Crystal, Symmetry, Case, Method, Remark, Cell volume per atom [Å³ per atom], experimental value
AlBAs2, R3m, -3% [1-100] uniaxial strain, HSE, -, 18, -
Pd3Au, Cmmm, -, LDA, -, 15, -
Ti2RuSi2, P4/mbm, -, MS-B86bl, -, 15, -
HfScZn2, Fm-3m, -, PET-OMAD-S (machine-learned potential), -, 18, -
Cd4S2SeTe, P-4m2, -, Stillinger-Weber (force field), -, 28, -
F, Fmmm, at 1 GPa, rVV10, doubtful: two programs disagree under rVV10, 13, -
Ca4O3S, I-42m, external pressure of 12 GPa, vdW-DF-cx, -, 15, -
Sr2Ni2Ru2Si3Ge, C2, -0.75% biaxial strain in the (001) plane, r2SCAN+rVV10, -, 17, -
Mg3Nd, Fm-3m, -, SOGGA, -, 25, volume = 25.23 Å³/atom (diffraction)
Pb5STe4, R3m, -, r²SCAN, -, 43, -
4Hb-TaS2, -, -, r2SCAN+D3(BJ)-ATM, -, 19, TaS2 (Fmm2): volume = 35.06 Å³/atom (diffraction)
GeSi4, I-4m2, -, PET-OMAD-S (machine-learned potential), -, 20, -
ilmenite-type ZnSiO3, R-3, -2.25% uniaxial strain along [1-100], MS1, -, 9, unstrained ZnSiO3 (C2/c): volume = 11.05 Å³/atom (diffraction)
Rb2PbAs2, Ibam, -, HSE, -, 39, -
Ta2O5, Cmmm, optimized from a Cmmm geometry, LDA, -, 14, Ta2O5 (Pmmm): volume = 12.73 Å³/atom (diffraction)
Mg4ZnSe5, R3m, external pressure of 3 GPa, GGA-PBEsol, -, 24, -
elpasolite NaK2AlF6, -, -, r2SCAN+rVV10, -, 13, volume = 13.36 Å³/atom (diffraction)
SnGeAs2, I-42d, -, r²SCAN, doubtful: it relaxed to a cell whose proportions differ from the given one's by over 8%, 26, -
ScCu4Cd, F-43m, -1.2% biaxial strain in the (110) plane, optPBE-vdW, -, 15, -
LaPdCu2, R3m, -, HSE, -, 20, -
Sc2AlSiGe, Imm2, -, optPBE-vdW, -, 18, -
Ti2PdAl3, R-3m, -, r²SCAN, -, 16, -
In4AlSb5, I-4m2, -, PET-OMAD-S (machine-learned potential), -, 33, -
Ti4Pt, R-3m, -, GGA-PBEsol, -, 16, -